Computed values

| Formula | Symmetry | Case | Functional | Remark | Computed VBM–CBM gap [eV] | expt. |
|---|---|---|---|---|---|---|
| BaSrSn2Se6 | Imm2 | - | r2SCAN | - | 0.00 | - |
| CsSnCl<sub>2</sub>Br | P4/mmm, #123 | - | WC | - | 0.41 | CsSnCl2Br (alloy, Pm-3m): band gap = 2.42 eV (diffuse reflectance) |
| ordered MoS<sub>0.25</sub>Se<sub>1.75</sub> | P3m1, #156 | +1% (0001) biaxial strain | r2SCAN+D3(BJ) | - | 0.50 | - |
| lithium sulfide | Fm-3m, #225 | lattice parameters set to Li<sub>2</sub>Se values | GW (G0W0 from PBE) | - | 5.17 | - |
| LaFe<sub>3</sub>B<sub>4</sub>O<sub>12</sub> | R32, #155 | - | HSE06 | not the ground state | 3.38 | - |
| Sc<sub>2</sub>AgCuCl<sub>8</sub> | P-4, #81 | - | r2SCAN+rVV10 | - | 2.49 | - |
| BeTeO<sub>4</sub> | I-4, #82 | under +1.8% shear between [100] and [001] | HSE06@PBE | - | 4.72 | - |
| Sc<sub>3</sub>InGaN<sub>5</sub> | I4mm, #107 | [001] axis strained uniaxially by +1% | PBE0 | - | 2.21 | - |
| defect chalcopyrite CdGa2S4 | I-4 | -3% uniaxial strain along [100] | PBE | - | 2.31 | unstrained CdGa2S4 (I-4): band gap = 3.44 eV (single crystal, photoelectric measurements) |
| cubic perovskite yttrium orthoaluminate | Pm-3m, #221 | - | LDA | - | 2.76 | - |
| NaCrSSe | R3m, #160 | - | mBJ | - | 1.86 | - |
| ordered Mg<sub>0.75</sub>Zn<sub>0.25</sub>O | R-3m, #166 | - | PBEsol | - | 3.29 | - |
| InCuO | C2/c, #15 | at 4 gigapascals | r2SCAN | - | 0.00 | - |
| In<sub>2</sub>GaAlN<sub>4</sub> | Pm, #6 | +2% strain along the [010] axis, no transverse cell relaxation | HSE06@PBE | - | 1.63 | - |
| Pb<sub>2</sub>SrTi<sub>3</sub>O<sub>9</sub> | Cmmm, #65 | at 4 gigapascals | PW91 | - | 1.73 | - |
| Sc<sub>2</sub>Ge<sub>2</sub>Te<sub>5</sub> | P-3m1, #164 | +4.5% (0001) biaxial strain | PBEsol0 | - | 1.51 | - |
| Cd<sub>3</sub>Se<sub>2</sub>Te | Cmc2<sub>1</sub>, #36 | -1% (010) biaxial strain | HSE06@PBE | - | 1.01 | - |
| Nb<sub>5</sub>N<sub>6</sub> | P6<sub>3</sub>/mcm, #193 | -1.5% (0001) biaxial strain | r2SCAN | - | 0.00 | - |
| WMoS4 | P-6m2 | +2% biaxial strain in the (0001) plane, other dimensions held | HSE06 | - | 1.12 | unstrained WMoS4 (alloy, P63/mmc): band gap = 1.4 eV (photoluminescence at ambient conditions) |
| MnCoB<sub>4</sub> | Pmm2, #25 | -1.2% (001) biaxial strain | revPBE | - | 0.00 | - |
| CsScSeTe | Pmm2, #25 | - | HSEsol | - | 2.20 | - |
| ordered SnS<sub>0.75</sub>Se<sub>1.25</sub> | Cm, #8 | -1.5% (010) biaxial strain | rev-vdW-DF2 | - | 0.41 | - |
| CsCl-type RbI | Pm-3m | -1% biaxial strain in the (001) plane | GW (G0W0 from PBE) | - | 5.59 | unstrained RbI (rocksalt, Fm-3m): band gap = 6.1 eV |
| anatase titanium dioxide | I4<sub>1</sub>/amd, #141 | +2% (001) biaxial strain | GFN1-xTB (tight binding) | - | 1.71 | unstrained TiO2 (anatase, I41/amd): band gap = 3.2 eV (bulk) |
| ordered Sn<sub>0.2</sub>Si<sub>0.8</sub>C | I-4, #82 | - | HSE06@PBE | - | 2.50 | - |
| WMoSSe<sub>3</sub> | P3m1, #156 | under +4.5% shear between [1-100] and [11-20] | HSE06@PBE | - | 1.29 | - |
| Sn<sub>3</sub>C | P3m1, #156 | - | PBE | - | 0.00 | - |
| TiTaO<sub>4</sub> | I-4m2, #119 | [100] axis strained uniaxially by -2% | revPBE | - | 0.00 | - |
| ordered Ge<sub>0.25</sub>Si<sub>0.75</sub> | P2/m, #10 | +1% strain along the [100] axis, no transverse cell relaxation | HSE06@PBE | - | 0.77 | - |
| InAlO<sub>3</sub> | Cm, #8 | - | HSE06@PBE | - | 3.68 | - |
| InAs<sub>2</sub>AlN<sub>4</sub> | P3m1, #156 | - | PBEsol+SOC | - | 0.00 | - |
| platinum digermanide | Pnnm, #58 | -2% (001) biaxial strain | r2SCAN | - | 0.00 | unstrained PtGe2 (Pnnm): band gap = 0 eV (metallic, no gap) |